DFT results

| Crystal | Space group | Case | Functional | Result | lab value |
|---|---|---|---|---|---|
| strontium aluminum fluoride (SrAlF₅) | P2₁2₁2₁ | - | r2SCAN | density 4.06 g/cm³; signed distance to the hull of all other phases (positive above) 9 meV/atom; energy of cohesion 5.44 eV atom⁻¹ | - |
| NbAlB₄ | P6/mmm | - | r2SCAN | ΔE_f -0.41 eV atom⁻¹ | - |
| lead manganite (PbMnO₃) | Fd-3m | - | r2SCAN | highest magnetic moment on any atom 2.42 μ_B; magnetization 0.50 T; absolute value of the spin polarization at E_F 89 %; magnetic energy difference ΔE = E_other − E_FM (lowest-energy other order) 12 meV per magnetic atom | - |
| RbZn₂AlAs₂Se | P4₂/mmc | - | r2SCAN+rVV10 | ΔE_f -0.65 eV atom⁻¹ | - |
| phosphorus pentasulfide (P₄S₁₀) | R3 | - | r2SCAN+D4 | volume 30.2 Å³ per atom | - |
| Na₂Ba₂V₃F₁₂ | P-3 | - | r2SCAN+U | net spin moment 0.00 μB per atom | - |
| CsZn4P3 | P4/mmm | - | HSEsol | calculated direct gap E_g^dir 0.79 eV; density 4.84 g/cm³; signed distance to the hull of all other phases (positive above) -53 meV/atom | - |
| lithium metasilicate (Li₂SiO₃) | Cmc2₁ | - | r2SCAN0 | net spin moment 0.00 μB per atom | - |
| Ba2MnFeO6 | R-3m | - | r2SCAN | highest magnetic moment on any atom 3.82 μ_B; magnetization 0.00 T; magnetic energy difference ΔE = E_other − E_FM (lowest-energy other order) -30 meV per magnetic atom | - |
| Eu₂SF₂ | P-3m1 | - | r2SCAN+rVV10 | density 6.33 g/cm³; signed distance to the hull of all other phases (positive above) 20 meV/atom; energy of cohesion 5.39 eV atom⁻¹ | - |
| Ca2ThAl6 | P6/mmm | - | r2SCAN | compression modulus 59 GPa | - |
| MgHSCl | P6₃mc | - | r2SCAN+rVV10 | calculated electronic band gap 4.14 eV | - |
| Tl₃BSe₃ | P2₁/m | gap: HSE06, wavelength: 589, thickness: 500 | an independent-particle absorption spectrum (r2SCAN, shifted to HSE06's gap) | calculated offset of the absorption edge above E_g 0.60 eV; optical constant n at 589 nm 3.39; optical birefringence at 589 nm 0.537 | - |
| NaNb2O4 | F-43m | - | r2SCAN | density 5.22 g/cm³; energy of cohesion 6.01 eV atom⁻¹ | - |
| copper iron selenide (CuFeSe₂) | P-42m | - | r2SCAN | highest magnetic moment on any atom 3.38 μ_B; magnetization 0.00 T; magnetic energy difference ΔE = E_other − E_FM (lowest-energy other order) -418 meV per magnetic atom | - |
| PbSnMo2S6 | Pc | - | r2SCAN | ΔE_f -0.79 eV atom⁻¹ | - |
| uranium monosilicide (USi) | Imma | - | PBE | density 12.18 g/cm³; signed distance to the hull of all other phases (positive above) -72 meV/atom; energy of cohesion 5.80 eV atom⁻¹; N(E_F) 1.43 per eV per atom | USi (ζ, orthorhombic, Pnma): density 10.4 g/cm³ |
| CsGaTe₂ | C2 | - | PBE | volume 41.6 Å³ per atom | CsGaTe2 (C2/c): volume 38.40 Å³/atom (diffraction) |
| Ce₅Pa | I4₁/amd | - | r2SCAN | density 10.19 g/cm³; signed distance to the hull of all other phases (positive above) 30 meV/atom; energy of cohesion 4.34 eV atom⁻¹; N(E_F) 1.72 per eV per atom | - |
| CsRb₂MnO₄ | I-42m | - | r2SCAN+U | ΔE_f -1.74 eV atom⁻¹ | - |
| CuMn₃O₄ | R3m | - | r2SCAN | highest magnetic moment on any atom 3.71 μ_B; magnetization 0.00 T; absolute value of the spin polarization at E_F 0.0 %; magnetic energy difference ΔE = E_other − E_FM (lowest-energy other order) -101 meV per magnetic atom | - |
| LaPd₂O₄ | I4₁/a | - | PBE | highest magnetic moment on any atom 0.09 μ_B; magnetization 0.05 T; absolute value of the spin polarization at E_F 15 %; magnetic energy difference ΔE = E_other − E_FM (lowest-energy other order) 2 meV per magnetic atom | - |
| lithium orthoniobate (Li₃NbO₄) | I-42m | - | r2SCAN | volume 11.3 Å³ per atom | Li3NbO4 (C2/m): volume 9.48 Å³/atom (300 K, diffraction) |
| Mn₂V₃O₈ | R-3 | - | r2SCAN+U | density 4.36 g/cm³ | - |